Simulation summary

PET-OMat-S (machine-learned potential) run on MoTi in C2/m finished: volume = 16 A^3/atom
DFT-LDA run on Al2N4ScY in P1 finished: volume = 11 A^3/atom
PET-OMat-S (machine-learned potential) run on CuIn4Pd in I422 finished: volume = 21 A^3/atom
DFT (PBEsol) run on C38-type AlGeMn finished: volume = 14 A^3/atom; vs lab value: volume 15.15 Å³/atom (diffraction)
PET-OMat-S (machine-learned potential) run on Rh3Ir in Pmm2 finished: volume = 14 A^3/atom
DFT (PBEsol) run on Ag2GeO3 in Pmmn finished: volume = 13 A^3/atom
PET-MAD-S 1.6 (machine-learned potential) run on AlGa3Sb4 in P-43m finished: volume = 29 A^3/atom
DFT-LDA run on AlAsGaP in I212121 finished: volume = 21 A^3/atom
DFT (PBEsol) run on BaSrZrSnO6 in Pmmm finished: volume = 14 A^3/atom
PET-OMat-S+D3(BJ) (machine-learned potential) run on BrClLi2 in P4/mmm finished: volume = 18 A^3/atom
PBE+D3 run on O3S3Si2Sn in P1 finished: volume = 19 A^3/atom
DFT (PBE) run on CdMgO3Zn in Cm finished: volume = 14 A^3/atom
DFT (PBEsol) run on Co4NiPt2 in C2/m finished: volume = 12 A^3/atom
MACE-MPA-0 (machine-learned potential) run on θ-Al2O3 in C2/m finished: volume = 10 A^3/atom; vs lab value: volume 9.37 Å³/atom (diffraction)
PET-OMAD-S (machine-learned potential) run on AgAuZn2 in Fm-3m finished: volume = 15 A^3/atom; vs lab value: volume 15.60 Å³/atom (diffraction)
DFT (PBEsol) run on Al2As3Ga in Immm finished: volume = 18 A^3/atom
DFT (PBE) run on Na2CoSnO4 in C2/m finished: volume = 12 A^3/atom
PET-OMAD-S (machine-learned potential) run on IrRu3 in Imm2 finished: volume = 13 A^3/atom
PET-OMat-S (machine-learned potential) run on Cl8K4MnNa2 in I4/mmm finished: volume = 31 A^3/atom
SevenNet-0 (machine-learned potential) run on Al3As5Ga2 in Imm2 finished: volume = 24 A^3/atom
DFT (PBE) run on Al2InP3 in P3m1 finished: volume = 23 A^3/atom
DFT (PBEsol) run on O9SnSr3Ti2 in Cmmm finished: volume = 12 A^3/atom
GFN1-xTB (tight binding) run on Si5Sn3 in Pm finished: volume = 25 A^3/atom
CHGNet 0.3.0 (machine-learned potential) run on ZB AsIn finished: volume = 30 A^3/atom; vs lab value: volume 27.79 Å³/atom (diffraction)